DFT results

crystal & space group & system & lab value & method & remark & result \\
\hline
rhombohedral SrCu$_6$F$_8$ (strontium copper fluoride) & No. 148 & +1.5% biaxial strain in the (0001) plane & - & GW (G0W0 from PBEsol) & - & theoretical direct gap E$_g$,dir 1.456 eV \\
cubic intermetallic MgPtNiIn & No. 216 & - & - & r2SCAN-L & - & electronic DOS in a window of about ±0.2 eV centered on the Fermi energy 0.521 states/eV per atom; average Fermi velocity 6.627 10⁵ m/s \\
BaHgCu2P2 & P-3m1 & - & - & DFT (PBEsol) & - & theoretical VBM–CBM gap 0.0 eV \\
Y6In3O2 & I4/mmm & - & - & DFT (PBEsol) & - & volume per atom 24 Å³ per atom \\
AsS2 & P63/mmc & - & - & HSE06+D3(BJ) & - & theoretical VBM–CBM gap 0.0 eV \\
Cu2SnTe3 & Cm & Cm order & - & PET-OMat-S (machine-learned potential) & - & polycrystalline shear wave velocity 1.454 km s⁻¹; Debye temperature from elastic wave velocities 158.0 K \\
palmierite-type Ba$_3$Nb$_2$O$_8$ & - & -1% biaxial strain in the (0001) plane & - & HSE06+BSE & - & binding energy of the first direct exciton 1.239 eV; energy of the first bright exciton 5.122 eV; index of refraction at 589 nm (excitons included) 2.001 \\
hexagonal TiC (titanium carbide) & No. 187 & on the lattice of MoC & - & WC & - & electronic DOS in a window of about ±0.2 eV centered on the Fermi energy 0.216 states/eV per atom \\
Ni7Al2 & P-3m1 & - & - & EAM (force field) & - & softest optical mode frequency at q = 0 (negative if unstable) 88.97 cm-1 \\
tetragonal intermetallic Ta$_5$Pd$_2$ & No. 139 & - & - & r2SCAN meta-GGA & - & electronic DOS in a window of about ±0.2 eV centered on the Fermi energy 0.792 states/eV per atom \\
tetragonal intermetallic YLu$_2$Au$_3$ & No. 123 & - & - & DFT (PBEsol) & - & electronic DOS in a window of about ±0.2 eV centered on the Fermi energy 0.511 states/eV per atom \\
tetragonal Pd$_4$S (palladium sulfide) & No. 114 & - & - & DFT (PBEsol) & - & electronic DOS in a window of about ±0.4 eV centered on the Fermi energy 0.593 states/eV per atom \\
Ba2UMnS6 & Fm-3m & +1.5% uniaxial strain along [110] & - & SevenNet-0 (machine-learned potential) & - & volume per atom 25 Å³ per atom \\
C6H6N2O2 & Pna21 & - & a = 13.467, b = 11.722, c = 3.737 Å (100 K, diffraction, on the paper's own axes) & HSE06+D3 & - & a-axis lattice constant 13.28 angstrom; b-axis lattice constant 11.70 angstrom; density 1.558 g/cm³; average distance from each atom to its closest neighbor 1.135 angstrom; shortest N nearest-neighbour distance 1.015 angstrom; maximum first-shell bond length around nitrogen 1.350 angstrom \\
NbWTe4 & - & sheet, +2% uniaxial strain in its plane, at right angles to a shortest lattice vector, other dimensions held & - & DFT (PBEsol) & - & electronic DOS in a window of about ±0.2 eV centered on the Fermi energy 0.730 states/eV per atom; elastic strain energy 3.563 meV atom⁻¹; uniaxial stress as force per unit width (positive for tension) 1.616 N/m \\
monoclinic ordered K$_{0.5}$Rb$_{2.5}$AgBr$_2$ & No. 12 & -2.25% uniaxial strain along [100] & - & MACE-MPA-0 (machine-learned potential) & - & volume per atom 43 Å³ per atom \\
rhombohedral LaAsO$_3$ & No. 160 & - & - & DFT-LDA & doubtful: it relaxed to a cell whose proportions differ from the given one's by over 8% & direction-averaged hole mass m$_h$ (harmonic mean) 3.647 m₀; polycrystalline shear modulus in the Voigt-Reuss-Hill approximation 12.18 GPa; aggregate Young's modulus Y (VRH) 33.69 GPa; elastic stiffness c11 141.2 GPa; elastic stiffness c12 110.5 GPa \\
orthorhombic SnGe$_{11}$ (tin germanide) & No. 21 & -1.5% biaxial strain in the (010) plane & - & PET-OMat-S (machine-learned potential) & - & volume per atom 25 Å³ per atom \\
ThCs$_{2}$I$_{6}$ & Fm$\bar{3}$m & - & - & HSE06+BSE & doubtful & binding energy of the first direct exciton 1.110 eV; energy of the first bright exciton 3.110 eV; index of refraction at 589 nm (excitons included) 2.190 \\
LiAg2PCl6 & R3 & - & - & r2SCAN meta-GGA & doubtful & average electron effective mass 1.89 m₀ \\
MgCu2GeTe4 & Pmm2 & - & - & PET-OMat-S (machine-learned potential) & - & volume per atom 29 Å³ per atom \\
cubic UGe$_3$ (uranium germanide) & No. 221 & - & volume = 18.60 Å³/atom (diffraction) & MACE-MPA-0 (machine-learned potential) & - & volume per atom 19 Å³ per atom \\
tetragonal La$_2$Ni$_4$CoSi$_3$ (lanthanum nickel cobalt silicide) & No. 115 & +3.6% shear strain between [100] and [001] & - & r2SCAN meta-GGA & - & electronic DOS in a window of about ±0.2 eV centered on the Fermi energy 0.727 states/eV per atom; spin polarization near the Fermi level -15.89 %; highest spin moment of any atom 1.941 μB; elastic strain energy 4.680 meV atom⁻¹; τ 2.584 GPa \\
triclinic C$_{14}$H$_8$Fe$_2$N$_6$O$_4$S$_4$ & No. 2 & at 4 GPa & - & r2SCAN+D3(BJ) & doubtful & direction-averaged hole mass m$_h$ (harmonic mean) 1.974 m₀ \\
tetragonal YPt$_2$B$_2$C & No. 139 & +2% uniaxial strain along [001], other dimensions held & unstrained YPt2B2C (LuNi2B2C type, I4/mmm): band gap = 0 eV (a metal, no gap) & r2SCAN+SOC & - & theoretical VBM–CBM gap 0.0 eV \\
hexagonal intermetallic Mg$_4$IrPtAl$_2$ & No. 187 & - & - & HSE06 hybrid DFT & - & volume per atom 18 Å³ per atom \\
triclinic W$_2$MoSe$_3$STe$_2$ & No. 1 & P1 order with 38% unlike pairs & - & r2SCAN+D3(BJ) & - & volume per atom 22 Å³ per atom \\
cubic Cs$_2$SiH$_6$ & No. 225 & - & - & DFT-LDA & - & volume per atom 15 Å³ per atom \\
As$_2$F$_2$FeO$_8$V & P$\bar{1}$ & - & - & DFT (PBEsol) & - & highest spin moment of any atom 3.741 μB \\
rhombohedral ordered AlP$_{0.2}$As$_{0.8}$ & No. 166 & +3.6% uniaxial strain along [0001], other dimensions held & - & HSE06 hybrid DFT & - & electronic DOS in a window of about ±0.2 eV centered on the Fermi energy 0.273 states/eV per atom \\
C8H6O4S2W & P-1 & at 3 GPa & - & r2SCAN+rVV10 & - & direction-averaged hole mass m$_h$ (harmonic mean) 3.325 m₀ \\
tetragonal Ni$_5$GaP (nickel gallium phosphide) & No. 123 & -2% biaxial strain in the (100) plane & - & r2SCAN meta-GGA & - & electronic DOS in a window of about ±0.2 eV centered on the Fermi energy 0.167 states/eV per atom; elastic strain energy 9.712 meV atom⁻¹; mean biaxial stress (tension positive) -7.121 GPa \\